LDA predicts that MgPbP<sub>2</sub> (space group I-42d) (+2.4% strain applied along the [001] axis) has a m<sub>e</sub>* of 0.04 mₑ.
When SnSe (alpha-SnSe, GeS type, orthorhombic Pnma) is measured, the bulk modulus is 31.1 GPa (synchrotron powder XRD in DAC). LDA predicts that β-SnSe (space group Cmcm) has a compression modulus of 48 GPa.